Calculated properties

Compound; Symmetry; System; Functional; Remark; Result; measured
sulvanite VCu3S4; -; -; r2SCAN+D4; -; formation energy from the elements -0.7 eV/atom; -
hexagonal Pt2B; P6_3/mmc, No. 194; -; HSE; -; formation energy from the elements -0.3 eV/atom; -
CeVO4; I41/amd; -; r²SCAN; -; "isotropic shear modulus 37.9 GPa; isotropic Young's modulus 102 GPa; ν (polycrystalline) 0.344; second-order elastic constant C11 197 GPa; second-order elastic constant C12 29.5 GPa; second-order elastic constant C13 69.3 GPa"; -
beta-CdTeO3; Pnma; -; MS2; -; average volume per atom 15 Å³/atom; volume 14.95 Å³/atom (293 K, diffraction)
dreyerite (VBiO4); -; -; PET-OMat, Reuss's bound at 300 K, on a structure that the potential relaxed and DFT didn't; -; bulk modulus K 103 GPa; VBiO4 (C2/c): bulk modulus 150 GPa
spinel Cr2CoO4; -; -; HSE; -; "Co spin magnetic moment m_s 2.50 μ_B; Cr spin magnetic moment m_s 2.46 μ_B"; -
Nb; Im-3m; -; LDA; -; lattice parameter a 3.247 angstrom; a = 3.301 Å (bcc, 293 K, hydrogen-free)
zinc-blende InSb; -; -; GGA-PBE; without LO-TO splitting; top zone-centre optical mode 165 cm^-1; highest zone-centre phonon 179.5 cm⁻¹ (300 K, THz-TDS and far-FTIR reflectivity)
ilmenite-type TiCoO3; -; on the r2SCAN+U structure; r2SCAN+U with independent particles and G0W0's gap, at 589 nm; -; "refractive index 2.67; optical anisotropy Δn 0.200"; -
yttrium gallium garnet (Ga5Y3O12); -; -; B3LYP; -; bulk modulus K 164 GPa; bulk modulus 175 GPa (garnet, single crystal, from measured elastic constants, Brillouin scattering)
NbBr5; P-1; on the r2SCAN+rVV10 structure; DD-r2SCANH with spin-orbit coupling; -; computed E_g 2.9 eV; NbBr5 (phase not stated): band gap 2.0 eV
monoclinic Li2SO4·H2O; P2_1, No. 4; on the r2SCAN structure; DD-RSH-CAM; -; computed E_g 11.2 eV; -
3C-SiC; -; -; GGA-PBE; -; average volume per atom 10 Å³/atom; volume 10.35 Å³/atom (diffraction)
CaCu5-type LaNi5; P6/mmm; -; HSEsol; -; magnetic moment per atom 0.3 μ_B/atom; -
stannite Cu2ZnGeSe4; I-42m; on the r2SCAN structure; HSE; -; computed minimum direct energy gap 0.81 eV; Cu2ZnGeSe4 (I-4): band gap 1.38 eV (powder, diffuse reflectance)
Ga5Gd3O12 garnet; -; -; optB88-vdW; -; "second-order elastic constant C33 259 GPa; second-order elastic constant C44 81.7 GPa; second-order elastic constant C66 81.7 GPa"; C44 90.4 GPa (garnet, single crystal, 293 K)